First-principles data

r2SCAN gives rhombohedral InAlGa₂O₆ (R3, No. 146) a volume of 10.0 Å³ per atom.
r²SCAN+rVV10 predicts that hexagonal MoSeTe (P6₃mc, No. 186) has a volume of 23.0 Å³ per atom.
r2SCAN gives cubic indium (Im3̄m, No. 229) a volume of 26.6 Å³ per atom. In the lab, In (I4/mmm) shows a volume of 26.14 Å³/atom (diffraction).
PET-OMAD-S (machine-learned potential) gives monoclinic ordered Hf₀.₅Ti₀.₅O₂ (P2₁, No. 4) a volume of 10.4 Å³ per atom.
PET-OMAD-S (machine-learned potential) predicts that monoclinic ordered Hf₀.₅Zr₀.₅ (C2/m, No. 12) has a volume of 22.1 Å³ per atom.
SevenNet-l3i5 (machine-learned potential) gives trigonal Mg₄PbCaS₆O₂₄ (P3̄, No. 147) a volume of 13.3 Å³ per atom.
MACE-MPA-0 (machine-learned potential) gives In2Si2O7 (C2/m) a volume of 12.4 Å³ per atom. Experiment gives it a volume of 11.89 Å³/atom (300 K, diffraction).
SevenNet-0 (machine-learned potential) gives tetragonal Ni₂KSe₂ (I4/mmm, No. 139) a volume of 20.9 Å³ per atom. Experiment gives it a volume of 20.49 Å³/atom (300 K, diffraction).
r2SCAN predicts that SnPbZrTiO6 (Pmm2) has a volume of 13.7 Å³ per atom.
r2SCAN gives platinum a volume of 15.3 Å³ per atom. As measured, it has a volume of 15.08 Å³/atom (diffraction).
PET-OMat-S (machine-learned potential) gives hcp magnesium (P6₃/mmc, No. 194) a volume of 22.7 Å³ per atom. Experiment gives Mg (P63/mmc) a volume of 23.79 Å³/atom (diffraction).
PBE predicts that monoclinic Bi₂In₂Ni₃ (C2/m, No. 12) has a volume of 19.9 Å³ per atom.
MACE-MPA-0 (machine-learned potential) predicts that tetragonal RhSrBaO₄ (I4mm, No. 107) has a volume of 15.1 Å³ per atom.
PBEsol gives monoclinic InAlPAs (Pm, No. 6) a volume of 24.0 Å³ per atom.
PET-OMat-S (machine-learned potential) gives monoclinic InGaScN₃ (Pm, No. 6) a volume of 11.9 Å³ per atom.
SevenNet-l3i5+D3(BJ) (machine-learned potential) gives triclinic Al₂GaInN₄ (P1, No. 1) a volume of 11.9 Å³ per atom.
PBE predicts that monoclinic NiFe₃Sb₇As (Pm, No. 6) has a volume of 20.1 Å³ per atom.
GFN1-xTB (tight binding) gives cubic ZrSi₂N₄ (Fd3̄m, No. 227) a volume of 10.3 Å³ per atom.
PET-MAD-S 1.6+D3(BJ) (machine-learned potential) gives Cd2ZnS3 (I-4m2) a volume of 22.9 Å³ per atom.
r2SCAN predicts that hexagonal molybdenum mononitride (P6₃/mmc, No. 194) has a volume of 10.0 Å³ per atom. Experiment gives MoN (P63mc) a volume of 10.01 Å³/atom (diffraction).
PBE predicts that trigonal Al₅GaN₆ (P31m, No. 157) has a volume of 10.8 Å³ per atom.
PBE gives hexagonal CdAg₂ (P6₃/mmc, No. 194) a volume of 20.0 Å³ per atom.
PBEsol predicts that trigonal NbTi₂N₃ (P3̄m1, No. 164) has a volume of 9.7 Å³ per atom.
PBEsol gives tausonite (strontium titanate) a volume of 11.8 Å³ per atom. Experiment gives it a volume of 11.91 Å³/atom (diffraction).
PBE predicts that tetragonal rubidium niobate (P4mm, No. 99) has a volume of 16.9 Å³ per atom. Experiment gives RbNbO3 (P-1) a volume of 17.24 Å³/atom (diffraction).
PBEsol predicts that MnAu4 (I4/m) has a volume of 16.4 Å³ per atom.
MACE-MPA-0 (machine-learned potential) predicts that trigonal GaNaSSe (P3m1, No. 156) has a volume of 20.5 Å³ per atom.
r2SCAN predicts that monoclinic Zn₂Mg₂Cd₄Se₃Te₅ (Pm, No. 6) has a volume of 30.5 Å³ per atom.
PET-OMAD-S (machine-learned potential) predicts that orthorhombic ordered BaSn₀.₅Ge₂.₅ (Amm2, No. 38) has a volume of 25.7 Å³ per atom.
PBE predicts that tetragonal ordered AlSb₀.₅As₀.₅ (P4̄m2, No. 115) has a volume of 26.8 Å³ per atom.
LDA gives orthorhombic SnTiS₄ (Imma, No. 74) a volume of 20.4 Å³ per atom.
PBEsol gives aluminum a volume of 16.2 Å³ per atom. In experiments on it, the volume is 16.60 Å³/atom (diffraction).